DFT results

DFT (PBE) gives In2GaNAs2 (space group P3m1) an average volume per atom of 22.8 A^3/atom.

DFT (r2SCAN) gives monoclinic In2Al4Sb3As3 (space group Cm) an average volume per atom of 27.7 A^3/atom.

PET-OMat-S (machine-learned potential) gives orthorhombic ZnSiPSb (space group Pmm2) an average volume per atom of 23.5 A^3/atom.

PET-OMat-S+D3(BJ) (machine-learned potential) predicts that Zn7S4Se3 (space group R3m) (R3m order with 14% unlike pairs) has an average volume per atom of 20.8 A^3/atom.

revPBE+D3(BJ) gives monoclinic MgSnO2 (space group P2_1/m) (-1% axial strain in the [010] direction) an average volume per atom of 15.2 A^3/atom.

SevenNet-0 (machine-learned potential) predicts that orthorhombic TiGe2O6 (space group C222) has an average volume per atom of 18.1 A^3/atom.

DFT (PBEsol) predicts that tetragonal ordered Ba0.5Sr0.5TiO3 (space group I4mm) (-1% axial strain in the [100] direction) has an average volume per atom of 12.3 A^3/atom.

PET-OMat-S (machine-learned potential) predicts that orthorhombic CoPt2Ni2 (space group Imm2) has an average volume per atom of 13.0 A^3/atom.

DFT (PBEsol) gives rhombohedral YCo3 (space group R-3m) (-2.4% (0001) biaxial strain) an average volume per atom of 13.4 A^3/atom. As measured, unstrained YCo3 (R-3m) has a volume of 14.77 Å³/atom (diffraction).

DFT (PBEsol) predicts that orthorhombic SrTaP2Br (space group Ima2) has an average volume per atom of 24.3 A^3/atom.

DFT (r2SCAN) gives orthorhombic LiBiTeO6 (space group Imma) (+0.5% (001) biaxial strain) an average volume per atom of 15.5 A^3/atom.

MACE-MPA-0 (machine-learned potential) predicts that CsCl-type AgZn (+0.75% axial strain in the [110] direction) has an average volume per atom of 16.1 A^3/atom. In the lab, unstrained AgZn (Pm-3m) shows a volume of 15.72 Å³/atom (diffraction).

DFT (PBEsol) predicts that trigonal HfTa2C2Si (space group P-3m1) has an average volume per atom of 13.3 A^3/atom.

DFT (PBE) gives trigonal Ta3GeSn2 (space group P3m1) an average volume per atom of 23.1 A^3/atom.

MEAM (force field) predicts that dhcp aluminium (+2% (0001) biaxial strain) has an average volume per atom of 17.0 A^3/atom. In the lab, unstrained Al (Fm-3m) shows a volume of 16.41 Å³/atom (diffraction).

rVV10 predicts that rhombohedral Ge2C3 (space group R3m) has an average volume per atom of 11.7 A^3/atom.

Stillinger-Weber (force field) gives monoclinic CdHg5S6 (space group Pm) (-2.25% (001) biaxial strain) an average volume per atom of 24.4 A^3/atom.

PET-MAD-S 1.6 (machine-learned potential) predicts that tetragonal AgGa2 (space group I4/mmm) has an average volume per atom of 17.3 A^3/atom.

DFT (r2SCAN) predicts that orthorhombic ordered Hf0.25Zr0.75Si (space group Pmmm) has an average volume per atom of 18.1 A^3/atom.

MACE-MPA-0 (machine-learned potential) predicts that ilmenite CdSnO3 (space group R-3) has an average volume per atom of 13.5 A^3/atom.

DFT (PBEsol) gives TeGeO4 (space group Cmmm) an average volume per atom of 11.9 A^3/atom.

GFN1-xTB (tight binding) predicts that RuCo2NiSi8 (space group R3m) (-1% uniaxial strain along [0001]) has an average volume per atom of 14.6 A^3/atom.

PET-OMat-S (machine-learned potential) gives Si3CSn2 (space group P3m1) (+1.5% biaxial strain in the (0001) plane) an average volume per atom of 21.8 A^3/atom.

optB86b-vdW predicts that tetragonal GeZrO4 (space group P-4m2) has an average volume per atom of 10.7 A^3/atom. Experimentally, GeZrO4 (I41/a) has a volume of 10.41 Å³/atom (diffraction).